When substitutional I on the Br site (IBr) in YBi2O4Br (#123) (substitution level 1/4) is calculated with DFT-PBEsol, the computed largest energy gap near the Fermi level is 1.232 eV and the computed highest occupied to lowest unoccupied eigenvalue gap is 1.232 eV. We ran AM05 on an ordered TaAs0.5P0.5(11-20) slab (#187) (8.3 Å slab) (remark: doubtful: it includes the strain energy of another functional's geometry) and found that its surface energy γ is 2.58 J m⁻². We ran vdW-DF-C09 on a lanthanum orthotantalate(010) slab (#13) (11.3 Å slab) and found that its electron affinity (EA) is 2.92 eV. We ran DFT-PBEsol on a CoPd(100) slab (#59) (5.3 Å slab) and found that its mean density of states in a window of roughly ±0.2 eV centred on E_F is 1.038 states/eV per atom, its spin polarization P close to the Fermi level is -70.04 % and its maximum spin magnetic moment on a single atom is 2.043 Bohr magnetons. When a free-standing 2D crystal of orthorhombic plumbous oxide (1 monolayer) is calculated with DFT-r2SCAN (remark: doubtful: it includes the strain energy of another functional's geometry), the heat of formation is -1.30 eV/atom. When the (100) surface of TaNbC2 (C2/m) (11.1 Å film) is calculated with DFT-PBE, the work function Φ is 3.97 eV. When an AuCd-type MoPt(100) slab (11.2 Å slab) is calculated with WC (remark: doubtful: it includes the strain energy of another functional's geometry), the surface energy γ is 2.62 J m⁻². When ordered Cd0.75Hg0.25Se (#7) is calculated with PW91 (remark: doubtful: it includes the strain energy of another functional's geometry), the heat of formation is -0.53 eV/atom. We ran DFT-HSE06 on lithium iodide (#186) (ε_biaxial = -1.2%, strain plane (0001)) and found that its computed largest energy gap near the Fermi level is 5.404 eV and its computed highest occupied to lowest unoccupied eigenvalue gap is 5.404 eV. Experiment gives LiI (P63mc) an optical gap of 6.12 eV (film, exciton spectrum). When a Ti2NbN3(110) slab (#139) (6.4 Å slab) is calculated with DFT-PBEsol, the work function Φ is 2.97 eV. When an ordered Hf0.5Zr0.5(11-20) slab (#187) (9.7 Å slab) is calculated with r2SCAN+rVV10 (remark: doubtful), the mean density of states in a window of roughly ±0.2 eV centred on E_F is 0.642 states/eV per atom. When a cubic strontium difluoride(111) slab (#225) (16.6 Å slab) is calculated with DFT-PBEsol, the surface energy γ is 0.38 J m⁻². In the lab, it shows a surface energy of 0.356 J/m² (single crystal, (111) face, cleavage). We ran PET-MAD-S 1.6 (machine-learned potential) on ordered Si0.5Sn0.5 (#44) and found that its volume is 27.1 Å³/atom. When a VNbN2(110) slab (#36) (3.9 Å slab) is calculated with DFT-PBEsol, the mean density of states in a window of roughly ±0.2 eV centred on E_F is 0.889 states/eV per atom. We ran DFT-PBE on 2H-MoTe2 (P63/mmc) and found that its conduction-band effective mass is 0.52 m0. We ran GLLB-SC on ZrSn2S3Se3 (#8) and found that its computed E_g^dir is 1.436 eV. We ran DFT-r2SCAN on a SnPbS2(110) slab (#123) (5.8 Å slab) and found that its electron affinity (EA) is 2.71 eV. When a CeNi2GaAs(100) slab (#107) (8.1 Å slab) is calculated with DFT-PBEsol, the work function Φ is 4.02 eV. When TiSiC2 (#156) is calculated with PET-OMAD-S (machine-learned potential), the volume is 11.6 Å³/atom. When a ZrTi2(11-20) slab (#187) (4.7 Å slab) is calculated with DFT-PBEsol, the work function Φ is 3.71 eV. We ran PBE+D3(BJ) on NbSnS4 (P2/m) and found that its lattice constant a is 5.597 Å, its cell length b is 3.501 Å, its c-axis lattice parameter is 6.441 Å, its theoretical density is 4.471 g/cc, its mean nearest-neighbour (NN) spacing is 2.492 Å and its lattice parameter β (conventional cell) is 90.73 degrees. We ran DFT-PBE on SnGeSeTe (#160) and found that its elastic constant C33 is 35.91 GPa, its elastic constant C44 is 24.67 GPa, its VRH Poisson's ratio is 0.230, its v_L (polycrystal) is 3.243 km/s, its transverse sound velocity v_t of the polycrystalline aggregate is 1.921 km/s and its Debye temperature derived from elastic moduli is 208.2 K. We ran DFT-PBEsol on an InBP2(11-20) slab (#160) (7.4 Å slab) and found that its electron affinity (EA) is 4.47 eV. We ran DFT-r2SCAN on Au substituting for Ag in rock-salt AgCl (Fm-3m) (1 in 16) (remark: doubtful: it includes the strain energy of another functional's geometry) and found that its ΔE_sub is 1.30 eV. When substitutional Ge on the Bi site (GeBi) in LuBiAl2O6 (#146) (substitution level 1/4) is calculated with DFT-r2SCAN, the lattice constant a is 5.267 Å, the c-axis lattice parameter is 13.02 Å, the mean distance between the dopant and its 6 nearest neighbours is 2.161 Å and the relative change in mean atomic volume is -0.770 %. We ran DFT-PBE on a magnesium metavanadate(110) slab (#12) (6.5 Å slab) and found that its IP is 7.48 eV. We ran MACE-MPA-0 (machine-learned potential) on MgCuO2 (#38) and found that its volume is 11.2 Å³/atom. When a Hf2ZrCN2(10-10) slab (#164) (11.3 Å slab) is calculated with r2SCAN+rVV10, the mean density of states in a window of roughly ±0.2 eV centred on E_F is 0.239 states/eV per atom. When the (11-20) surface of ScAlSb2 (R3m) (6.7 Å film) is calculated with SCAN (remark: doubtful: it includes the strain energy of another functional's geometry), the surface energy γ is 0.68 J m⁻². We ran rev-vdW-DF2 on Fe6SSe5 (Pm) and found that its average interlayer spacing is 5.396 Å. We ran DFT-PBE on a LaPt2GeSi(100) slab (#129) (4.4 Å slab) and found that its work function Φ is 4.08 eV. When a free-standing 2D crystal of GeSb2STe3 (#160) (2-layer) is calculated with LAK (remark: doubtful), the IP is 4.39 eV.